- K3O4Sb (P-43n, no. 218), -4.5% (001) biaxial strain, out-of-plane dimension fixed: TPSSh calculated electronic band gap 4.16 eV
- ZrAl2 (zirconium dialuminide) (P6_222, no. 180): DFT-HSE06 volume per atom 19.4 Å³/atom
- AlWN3 (Pmc21): PET-MAD-S 1.6 (machine-learned potential) volume per atom 12.5 Å³/atom
- NiIn5 intermetallic (I4/mcm, no. 140), -0.75% (001) biaxial strain: PET-OMat-S (machine-learned potential) volume per atom 22.8 Å³/atom
- CdHg3S2Te3Zn (Pm, no. 6), +1% (001) biaxial strain, out-of-plane dimension fixed: MACE-MPA-0 (machine-learned potential) strain energy 1.733 meV atom⁻¹, mean in-plane stress (negative in compression) 0.866 GPa
- Sc2ZrPd intermetallic (P4/mmm, no. 123): DFT (LDA) electronic DOS in a window of about ±0.2 eV centered on the Fermi energy 1.091 states/eV per atom, average band velocity magnitude at E_F 3.088 10⁵ m/s
- NaO8P3 (C2/m, no. 12): QSGW calculated minimum vertical band gap 9.745 eV
- LaLiCu2Ni2 intermetallic (P-3m1, no. 164): DFT-HSE06 electronic DOS in a window of about ±0.2 eV centered on the Fermi energy 0.385 states/eV per atom
- RuPd4Zn5 intermetallic (P4/mmm, no. 123): DFT-r2SCAN crystal density 10.23 g/cm³, ⟨d_NN⟩ 2.607 angstrom, lattice parameter along the a axis 3.047 angstrom, lattice constant c 14.92 angstrom, average of the 8 shortest interatomic distances from the Ru site 2.594 angstrom
- BCGa2Nb4 (P-31m, no. 162): MS0 electronic DOS in a window of about ±0.4 eV centered on the Fermi energy 0.358 states/eV per atom
- C10H22MgN4O16P4 (P-1), at 4 GPa: optB86b-vdW calculated electronic band gap 4.26 eV
- Hg2Zn5Te7 (mercury zinc telluride) (I-4m2, no. 119): DFT-r2SCAN ΔH_f -0.45 eV per atom
- HfGeO4 (hafnium germanate) (Cmmm, no. 65): DFT-PBEsol ΔH_f -2.65 eV per atom
- CoSn2 (I4/mcm): vdW-DF2 volume per atom 20.9 Å³/atom [experimental value: volume = 18.42 Å³/atom (diffraction)]
- InGa4AlN6 (indium gallium aluminum nitride) (P3, no. 143), -1.5% uniaxial strain parallel to [0001]: HSE12s R at 589 nm 14.85 %, index of refraction at 589 nm 2.254, extinction coefficient at 589 nm 0.000, index of refraction at 193 nm 2.781, extinction coefficient at 193 nm 0.697
- Zr3Co3Zn2Hg intermetallic (Amm2, no. 38), -1.5% (001) biaxial strain: SevenNet-l3i5 (machine-learned potential) strain energy 2.244 meV atom⁻¹, mean in-plane stress (negative in compression) -1.576 GPa
- Ag3AsSe3 (R3c, no. 161): DFT-PBEsol volume per atom 22.2 Å³/atom [experimental value: volume = 23.06 Å³/atom (diffraction)]
- YTi4Mn5 intermetallic (P4/mmm, no. 123): DFT-r2SCAN (remark: doubtful) magnetization M 0.72 μB per atom
- LiVPtZn intermetallic (F-43m, no. 216), in the unit cell of LiNbPtZn: DFT-HSE06 ⟨d_NN⟩ 2.659 angstrom, average of the 8 shortest interatomic distances from the V site 2.659 angstrom
- Ta4Ru2CoCu (Amm2): DFT-r2SCAN ΔH_f -0.18 eV per atom
- ThZrTiO6 (thorium zirconium titanium oxide) (Cm, no. 8), +1.6% uniaxial strain parallel to [100]: r2SCAN+rVV10 volume per atom 13.8 Å³/atom
- Cd2AlBiO6 (cadmium aluminum bismuth oxide) (R3, no. 146), in the unit cell of Cd2GaBiO6: DFT-PBEsol (remark: doubtful: the gap is so narrow that the bands may be crossed or inverted) calculated electronic band gap 0.07 eV
- Ag10SSeTe4 (C2, no. 5), at p = 4.5 GPa: DFT-r2SCAN maximum first-shell bond length around tellurium 3.129 angstrom, relative volume change -9.513 %
- Zr3SnSi (zirconium tin silicide) (Cmmm, no. 65): DFT (LDA) (remark: doubtful: it includes the strain energy of another functional's geometry) ΔH_f -0.76 eV per atom